Calculated properties

orthorhombic CaPbH<sub>4</sub> (space group No. 31) / PBEsol / lowest zone-center optical phonon frequency (negative if imaginary) 24.15 cm⁻¹
orthorhombic Pt<sub>2</sub>GeSi (space group No. 31), -1% (010) biaxial strain / PBEsol / atomic volume 15.4 Å³ per atom
trigonal TaCrS<sub>2</sub>Se<sub>2</sub> (space group No. 156) / LDA / density of electronic states g(E) within roughly 0.2 eV on either side of the Fermi level 0.516 states/eV per atom
tetragonal SnInAg<sub>6</sub> (space group No. 123) / PET-OMat-S (machine-learned potential) / atomic volume 19.2 Å³ per atom
tetragonal SnNiSrH (space group No. 129) / PET-OMat-S (machine-learned potential) / heat of formation -0.42 eV/atom
tetragonal NiCo<sub>2</sub> (space group No. 140) / EAM (force field) (remark: without LO-TO splitting) / maximum zone-center phonon frequency (no LO-TO splitting) 417 cm⁻¹
triclinic GaAl<sub>5</sub>As<sub>4</sub>Sb<sub>2</sub> (space group No. 1), -1% (100) biaxial strain / PBE / length of lattice vector a 7.236 Å / unit cell dimension b 7.152 Å / unit-cell edge length c 7.152 Å / crystallographic density D<sub>x</sub> 4.092 g/cc / mean nearest-neighbor separation 2.508 Å / shortest As–neighbor distance in the first coordination shell 2.479 Å
trigonal MoWTe<sub>4</sub> (space group No. 164), +1% (0001) biaxial strain / rev-vdW-DF2 / CBM effective mass 0.51 mₑ
corundum-type In<sub>2</sub>O<sub>3</sub>, +1.2% (0001) biaxial strain / PBE / atomic volume 13.4 Å³ per atom [observed: unstrained In2O3 (R-3c): volume = 12.61 Å³/atom (diffraction)]
rocksalt ScN, +2.4% (001) biaxial strain / PBE / energy difference ΔE with respect to the unstrained lattice 15.75 meV per atom / mean in-plane stress σ<sub>∥</sub> (positive = tensile) 9.101 GPa
tetragonal GeSi<sub>5</sub>N<sub>8</sub> (space group No. 82), -2% (110) biaxial strain / r2SCAN / calculated smallest direct gap 4.481 eV
B2 MgSc (space group Pm-3m), started as Pmma / PBE / heat of formation -0.03 eV/atom
high quartz (SiO<sub>2</sub>), under uniaxial strain of +1.5% in the [1-100] direction / PBE0@PBE / calculated bandgap 8.27 eV [observed: unstrained SiO2 (phase not stated): band gap = 8.6 eV]
WTaC2 (space group R-3m) / LDA / calculated bandgap 0.00 eV
orthorhombic AlRhCo (space group No. 47) / PBEsol / atomic volume 15.5 Å³ per atom
monoclinic Ta<sub>2</sub>SnMnO<sub>8</sub> (space group No. 12), ferromagnetic configuration / PBEsol / length of lattice vector a 8.793 Å / unit cell dimension b 5.944 Å / unit-cell edge length c 6.606 Å / crystallographic density D<sub>x</sub> 6.389 g/cc / mean nearest-neighbor separation 1.879 Å / cell angle beta (conventional cell) 92.69 deg [observed: Ta2SnMnO8 (wodginite, C2/c): density = 7.69 g/cm³ (single crystal, natural mineral)]
cubic RhMo<sub>2</sub> (space group No. 225), 3 GPa / revPBE / calculated bandgap 0.00 eV
trigonal AlGaN<sub>2</sub> (space group No. 156), -1% (0001) biaxial strain / SevenNet-0 (machine-learned potential) / atomic volume 11.0 Å³ per atom
zinc-blende CdSe (space group F-43m), on the lattice of HgSe / PBE / isotropic Poisson ratio (VRH) 0.326 / speed of sound (longitudinal, polycrystalline) 3.401 km/s / polycrystalline transverse sound velocity 1.729 km/s / Debye temperature from elastic constants 183.6 K [observed: unstrained CdSe (P63mc): Poisson's ratio = 0.37, longitudinal speed of sound = 3.57 km/s (single crystal, low temperature, resonant Brillouin scattering), transverse speed of sound = 1.54 km/s (300 K), Debye temperature = 181 K]
orthorhombic Hf<sub>2</sub>FeKO<sub>6</sub> (space group No. 38) / r²SCAN+rVV10 (remark: not the ground state; doubtful: it includes the strain energy of another functional's geometry) / heat of formation -2.77 eV/atom
rhombohedral Fe<sub>2</sub>BiTiO<sub>6</sub> (space group No. 146) / PBE (remark: not the ground state) / density of electronic states g(E) within roughly 0.2 eV on either side of the Fermi level 0.560 states/eV per atom / spin polarization around the Fermi energy -99.98 % / largest on-site spin moment 3.485 Bohr magnetons
cubic SnFeRu<sub>2</sub> (space group No. 225) / revPBE / density of electronic states g(E) within roughly 0.2 eV on either side of the Fermi level 0.526 states/eV per atom / average Fermi velocity 3.846 10⁵ m/s / spin polarization around the Fermi energy 63.56 % / largest on-site spin moment 3.170 Bohr magnetons [observed: ordered moment = 3.16 μB (for Fe, at 15 K, by neutron diffraction, on a powder)]
tetragonal ZrTiSr<sub>2</sub>O<sub>6</sub> (space group No. 123), 6 GPa / GLLB-SC / calculated smallest direct gap 4.964 eV
orthorhombic PtNa<sub>2</sub>O<sub>2</sub> (space group No. 71), under uniaxial strain of +1% in the [001] direction / PBE (remark: without LO-TO splitting) / maximum zone-center phonon frequency (no LO-TO splitting) 526 cm⁻¹